Computed values

1T-NbTe2 in P-3m1; rVV10; volume: 28.0 Å³/atom; vs expt.: NbTe2 (C2/m): volume 26.20 Å³/atom (diffraction)
Ag<sub>5</sub>In in P4/mmm, no. 123; OFR2; volume: 17.7 Å³/atom